γ-CuI by DFT-PBE → bulk modulus 38 GPa [experiment: bulk modulus 36.6 GPa (powder, high-pressure neutron diffraction)]